{"compound": "CaCrO4", "space_group": "I4_1/amd, No. 141", "method": "r2SCAN+rVV10", "volume [Å³/atom]": 13.4, "measured": "volume 13.89 Å³/atom (diffraction)"}
{"compound": "Ca2Al2GeO7", "space_group": "P-421m", "method": "r²SCAN", "volume [Å³/atom]": 12.8}
{"compound": "Ca3Si2P2N8", "space_group": "P-4, No. 81", "method": "r²SCAN", "volume [Å³/atom]": 12.2}
{"compound": "Cs4Mo3O10(OH)2", "space_group": "Fdd2, No. 43", "method": "r²SCAN", "volume [Å³/atom]": 21.4}
{"compound": "CeSiO4", "space_group": "I4_1/amd, No. 141", "method": "r²SCAN", "volume [Å³/atom]": 12.7, "measured": "volume 12.49 Å³/atom (diffraction)"}
{"compound": "LiHf2", "space_group": "P-3m1, No. 164", "method": "r2SCAN+rVV10", "volume [Å³/atom]": 21.9}
{"compound": "NbCuB", "space_group": "Cmcm, No. 63", "method": "r²SCAN", "volume [Å³/atom]": 11.6}
{"compound": "ZnAl2Te4", "space_group": "I-4", "method": "HSE06+D3", "volume [Å³/atom]": 29.0}
{"compound": "CaCuC", "space_group": "C2/m, No. 12", "system": "non-spin-polarized", "method": "r2SCAN+rVV10", "volume [Å³/atom]": 15.9}
{"compound": "PdCuZn2", "space_group": "Pmmn", "method": "r²SCAN", "volume [Å³/atom]": 13.3}
{"compound": "TaCo2Ni", "space_group": "Ama2, No. 40", "method": "r²SCAN", "volume [Å³/atom]": 12.0}
{"compound": "CaNi3", "space_group": "R-3m", "method": "r²SCAN", "volume [Å³/atom]": 14.2}
{"compound": "SrHg2F6", "space_group": "Immm", "method": "r²SCAN", "volume [Å³/atom]": 14.9}
{"compound": "LaNiIn4", "space_group": "Cmcm, No. 63", "method": "r²SCAN", "volume [Å³/atom]": 23.0, "measured": "volume 22.78 Å³/atom (diffraction)"}
{"compound": "LiSiON", "space_group": "Pca2_1, No. 29", "method": "r²SCAN", "volume [Å³/atom]": 9.8}
{"compound": "KNiRu2As3", "space_group": "Immm, No. 71", "method": "r2SCAN+rVV10", "volume [Å³/atom]": 21.9}
{"compound": "Pb3TiO6", "space_group": "R3, No. 146", "method": "r²SCAN", "volume [Å³/atom]": 13.8}
{"compound": "ordered LiBa0.5Sr0.5Sb", "space_group": "Pmn2_1, No. 31", "method": "r2SCAN+rVV10", "volume [Å³/atom]": 28.9}
{"compound": "LiPaRh2", "space_group": "Fm-3m, No. 225", "method": "r²SCAN", "volume [Å³/atom]": 17.0}
{"compound": "SmPdCu4", "space_group": "R3m", "method": "r²SCAN", "volume [Å³/atom]": 15.2}
{"compound": "CsCaP", "space_group": "P6_3/mmc, No. 194", "method": "r2SCAN+rVV10", "volume [Å³/atom]": 37.3}
{"compound": "RaAc2Pd2Pt", "space_group": "Cmcm", "method": "r2SCAN+rVV10", "volume [Å³/atom]": 29.0}
{"compound": "SnF4", "space_group": "Fdd2, No. 43", "method": "r2SCAN+rVV10", "volume [Å³/atom]": 12.8, "measured": "SnF4 (I4/mmm): volume 13.01 Å³/atom (diffraction)"}
{"compound": "CaAlSnH", "space_group": "P3m1", "method": "r2SCAN+rVV10", "volume [Å³/atom]": 20.4}